Calculated properties

r²SCAN gives NiCu2Zn (space group P4/mmm, #123) a volume per atom of 11.6 A^3/atom. Measurements on it find a volume of 12.01 Å³/atom (diffraction). PBEsol predicts that MgMnO2 (space group P4/mmm) (remark: not the ground state) has a calculated density of 4.527 g/cm³, a nearest-neighbor distance averaged over all atoms of 2.002 angstrom, a lattice parameter a of 3.758 angstrom, a c lattice constant of 2.889 angstrom and a mean Mn-site bond distance (CN = 4) of 1.879 angstrom. PBEsol predicts that RuTiCN (space group P3m1, #156) has a heat of formation of -0.46 eV per atom. GW (G0W0 from PBE) predicts that ordered Ge0.25Si0.75 (space group P3m1, #156) (-1.5% biaxial strain in the (0001) plane) has a calculated E_g of 0.88 eV. PET-OMat-S (machine-learned potential) gives AgScTe2 (space group P4/mmm, #123) (at 1 GPa) a volume per atom of 25.7 A^3/atom. PET-OMat-S (machine-learned potential) gives Zn3InAlO6 (space group R3m, #160) a volume per atom of 11.9 A^3/atom. SevenNet-l3i5 (machine-learned potential) gives Sc2CoNbO6 (space group C2/m, #12) a K_0 of 89 GPa. PBE0 gives PbCaHf2O6 (space group P4/mmm, #123) (at 3 GPa) a calculated minimum vertical band gap of 5.367 eV. PBE predicts that Pt7NiGe4Si4 (space group Pm, #6) (+0.5% biaxial strain in the (001) plane) has a lattice parameter a of 5.711 angstrom, a lattice constant b of 3.659 angstrom, a c lattice constant of 12.13 angstrom, a calculated density of 11.97 g/cm³, a nearest-neighbor distance averaged over all atoms of 2.443 angstrom and a shortest Ge–X distance (X in the first shell) of 2.496 angstrom. r²SCAN gives MgAl2SnO6 (space group R32, #155) (at 8 GPa) a volume per atom of 9.2 A^3/atom. PET-MAD-S 1.6 (machine-learned potential) gives a 2D sheet of arsenic triselenide (+1.6% uniaxial strain along a shortest lattice vector, other dimensions held) (remark: doubtful: it relaxed to a cell whose proportions differ from the given one's by over 8%; without LO-TO splitting) a highest optical phonon frequency at Γ of 285 1/cm. PBE predicts that delta-tungsten mononitride (space group P-6m2, #187) (+2% biaxial strain in the (0001) plane) has a mean carrier speed at the Fermi energy of 6.860 10⁵ m/s, an E_strained − E_unstrained of 14.20 meV atom⁻¹ and an average in-plane stress (tensile positive) of 11.63 GPa. PET-OMat-S (machine-learned potential) gives yttrium orthoaluminate (space group R-3c, #167) (-2.4% uniaxial strain along [0001]) a volume per atom of 10.2 A^3/atom. In experiments on unstrained YAlO3 (P63/mmc), the volume is 12.34 Å³/atom (diffraction). PBE predicts that CrAu4 (space group I4/m, #87) (+1% uniaxial strain along [100], other dimensions held) has a nearest-neighbor distance averaged over all atoms of 2.885 angstrom, a shortest Cr–X distance (X in the first shell) of 2.893 angstrom and a maximum first-shell Cr–neighbour separation r_max of 2.940 angstrom. PBEsol predicts that alpha-sodium disulfide (+3% uniaxial strain along [11-20], other dimensions held) has a calculated E_g of 0.78 eV. PBEsol gives RuGe (space group F-43m) a calculated minimum vertical band gap of 0.418 eV. As measured, RuGe (B20 cubic, P213) has a band gap of 0.15 eV (ceramic, electrical resistivity). PBE gives Ta2Nb5VN8 (space group P3m1, #156) (at 9 GPa) an electronic density of states near the Fermi level (within about 0.4 eV) of 0.380 states/eV per atom. HSE06@PBE gives InAl2P2As (space group Imm2, #44) (on the lattice of GaAl2P2As) a calculated E_g of 1.77 eV. SevenNet-0 (machine-learned potential) gives Fe4Co5Ni (space group Cmmm, #65) (remark: doubtful: it relaxed to a cell whose proportions differ from the given one's by over 8%) a lowest optical phonon frequency at Γ (imaginary shown as negative) of -110.8 1/cm. PBE predicts that tetragonal rutile tin dioxide has a volume per atom of 12.5 A^3/atom. Experiment gives it a volume of 11.92 Å³/atom (diffraction). PBE gives W3MoSe6Te2 (space group Pm, #6) (-2.4% biaxial strain in the (001) plane) a directionally averaged hole effective mass (harmonic mean) of 0.612 m₀. LDA gives Al2Cu (space group P-3m1) (-1% biaxial strain in the (0001) plane) a calculated E_g of 0.00 eV. As measured, unstrained Al2Cu (Al2Cu type, I4/mcm) has a band gap of 0 eV (a metal, no gap). PBE+D3(BJ) predicts that TiPtS4 (space group P2/m, #10) (remark: doubtful: the gap is so narrow that the bands may be inverted) has an electron band mass of 0.38 m₀. SCAN predicts that zinc-blende boron phosphide (space group F-43m, #216) (+3% biaxial strain in the (001) plane) has a lowest optical phonon frequency at Γ (imaginary shown as negative) of 791.1 1/cm. PBEsol predicts that AgAuSn (space group I4/mmm) has a calculated E_g of 0.00 eV. PET-OMAD-S+D3(BJ) (machine-learned potential) predicts that Cd2AsI (space group P3m1, #156) has a Hill-averaged shear modulus G_H of 6.96 GPa, an E_VRH of 19.50 GPa, an elastic constant C11 of 70.22 GPa, an elastic constant C12 of 42.47 GPa, an elastic constant C13 of 10.19 GPa and an elastic constant C33 of 47.69 GPa. LDA predicts that Co3NiSi8 (space group Cmmm) (+1% biaxial strain in the (001) plane, other dimensions held) has a calculated E_g of 0.00 eV. PBEsol predicts that ordered Sn0.375Si0.625 (space group P-43m, #215) (-1.2% uniaxial strain along [111]) has an E_strained − E_unstrained of 1.403 meV atom⁻¹ and a uniaxial stress (tension positive) of -1.491 GPa. PBEsol predicts that CsPbBr2Cl (space group P4/mmm) (+0.8% biaxial strain in the (100) plane) has a directionally averaged hole effective mass (harmonic mean) of 0.155 m₀, an E_strained − E_unstrained of 0.800 meV atom⁻¹ and an average in-plane stress (tensile positive) of 0.458 GPa. LDA gives Hf2ZrNbO8 (space group Pmm2, #25) (-0.8% biaxial strain in the (001) plane) a calculated E_g of 0.00 eV. PBE gives Sn2ScTaO6 (space group Fm-3m, #225) a volume per atom of 13.6 A^3/atom. PBEsol+D3(BJ) predicts that Cu2SeBr2 (space group Pmmm, #47) (at 1 GPa) has an electronic density of states near the Fermi level (within about 0.2 eV) of 0.817 states/eV per atom.